Computed values

## orthorhombic CdSmCsSe3 (Cmcm, orthorhombic)
RPBE results
remark: 4f levels left out
computed minimum direct band gap: 2.11 eV
lab value: band gap = 2.45 eV (single crystal, (001) face)

## 6H-perovskite MgBa3Sb2O9
revPBE results
computed bandgap energy: 2.7 eV

## A15 Mo3Si (Pm-3n, cubic)
MS2 results
bulk modulus B_0: 268 GPa

## cerussite (PbCO3) (Pnma, orthorhombic)
SCAN results
atomic volume: 13 Å³ per atom
lab value: volume = 13.54 Å³/atom (diffraction)